Within DFT (r2SCAN), TaPt6Sn (P4/mmm) is found to have a shear modulus of 69.7 GPa, a Young's modulus of elasticity of 190 GPa, a Poisson's ratio ν of 0.37, a D_calc of 19 g/cm³, a bulk modulus of 236 GPa and a universal anisotropy index (5G_V/GR + KV/KR − 6) of 0.30.

NaPO3 (P-1) was studied in DFT (r2SCAN), where its cell volume per atom equals 12.6 Å³ per atom. As measured, NaPO3 (P21/c) has a volume of 13.00 Å³/atom (diffraction).